{"compound": "Ag2HgSnTe2S2", "space_group": "C2", "method": "r2SCAN+rVV10", "calculated band gap [eV]": 0.4}
{"compound": "monoclinic Eu2SiO4 (europium(II) orthosilicate)", "space_group": "P21/c, #14", "method": "DFT-HSE06", "calculated band gap [eV]": 2.5, "expt.": "band gap = 2.5 eV (295 K, optical absorption edge)"}